Calculated properties

Task: estimate the PET-OMAD-S (machine-learned potential) result for TaVWN3 [Amm2, #38].
Answer: lowest zone-center optical phonon frequency (negative if imaginary) 129.9 cm^-1

Task: estimate the PBE result for rock-salt MnTe [Fm-3m] (remark: not the ground state).
Answer: Debye temperature (elastic) 243.7 K
When MnTe (hexagonal, P63/mmc) is measured, the Debye temperature is 160 K.

Q: What does MACE-MPA-0 (machine-learned potential) give for Ni3Sb [Pm-3m, #221]?
A: The total-energy difference E − E_Pmmn is 7.31 meV per atom.

Task: estimate the PBEsol result for HfTi2ZrO8 [Pmm2, #25] (+1.8% [010]/[001] shear strain).
Answer: calculated min. direct gap 2.205 eV

Q: What does PBE+D3 give for a nanosheet of AlBSb2?
A: The ionization potential (IP) is 4.82 eV.

Q: What does rev-vdW-DF2 give for MoWSe2Te2 [P3m1, #156]?
A: The crystallographic density D_x is 8.364 g/cm3, the avg. NN distance r_NN is 2.614 Å, the lattice parameter a is 3.418 Å, the lattice constant c is 13.59 Å and the Mo-site bond length averaged over the 6 nearest neighbours is 2.638 Å.

Task: estimate the r²SCAN+rVV10 result for L12 MnNi3 [Pm-3m].
Answer: total magnetic moment per atom 1.37 Bohr magnetons per atom
Experiment gives it a saturation moment per atom of 1.02 μB (atomically ordered).

Q: What does MS2 give for Au3Al2GaTe6 [Cm]?
A: The calculated bandgap energy is 0.00 eV.

Q: What does MACE-MPA-0 (machine-learned potential) give for a nanosheet of MoS2 (uniaxially strained by -0.5% along a shortest lattice vector)?
A: The E_strain is 0.343 meV per atom and the uniaxial stress (tension positive) is -0.738 N/m.

Task: estimate the r²SCAN+D3(BJ) result for rock-salt GdP.
Answer: near-Fermi-level density of states (DOS, window half-width ≈ 0.2 eV) 0.063 states/eV per atom, degree of spin polarisation around E_F 68.96 % and highest spin moment of any atom 6.787 μ_B

Q: What does MACE-MPA-0 (machine-learned potential) give for Hf3Ta2WN6 [P-6, #174]?
A: The volume per atom is 11.7 Å3/atom.

Q: What does SevenNet-l3i5 (machine-learned potential) give for Ga2InBAs4 [Pm, #6] ((001) plane strained biaxially by +3.6%)?
A: The E_strain is 15.81 meV per atom and the direction-averaged in-plane stress σ_ip (positive for tension) is 3.063 GPa.

Q: What does AM05 give for GaAlSb2 [Pmc21, #26]?
A: The calculated min. direct gap is 0.581 eV.

Q: What does LAK give for HfWN2 [P-6, #174] ((0001) plane strained biaxially by +2.25%)?
A: The volume per atom is 12.2 Å3/atom.

Q: What does PBEsol give for Nb3TiO8 [P2/m, #10] ([001] axis strained uniaxially by -1.5%)?
A: The maximum distance from Nb to its first-shell neighbors is 2.059 Å and the mean transverse normal strain is 0.597 %.

Q: What does PBE+D3 give for K2ClBr [P4/mmm] (at 4.5 GPa)?
A: The volume per atom is 28.8 Å3/atom.

Q: What does HSE06 give for Al5BN6 [P3m1, #156]?
A: The calculated bandgap energy is 5.54 eV.

Q: What does r2SCAN give for In2AlAs2Sb [P3m1, #156]?
A: The volume per atom is 28.7 Å3/atom.

Q: What does PW91 give for Ba2ZrTiO6 [Pmm2, #25] (under 6 GPa)?
A: The calculated bandgap energy is 2.37 eV.
As measured, Ba2ZrTiO6 (alloy, Pm-3m) at ambient pressure has a band gap of 3.3 eV (diffuse reflectance).

Task: estimate the PET-OMat-S (machine-learned potential) result for NiCu3Al4 [P4/mmm, #123] ((110) plane strained biaxially by -1.5%).
Answer: volume per atom 12.7 Å3/atom

Task: estimate the PBE result for MgZn2O3 [P63mc, #186].
Answer: heat of formation -1.85 eV atom⁻¹

Task: estimate the PBE result for a nanosheet of Pt4Tl2Bi3Br3 (remark: doubtful).
Answer: CBM depth below vacuum 3.70 eV

Q: What does MACE-MPA-0 (machine-learned potential) give for a nanosheet of HfSTe (biaxial strain ε_∥ = +0.5%)?
A: The E_strain is 0.402 meV per atom and the mean in-plane 2D stress (positive = tensile) is 0.301 N/m.

Q: What does PBE give for MoNbCN [R3m, #160]?
A: The heat of formation is -0.46 eV atom⁻¹.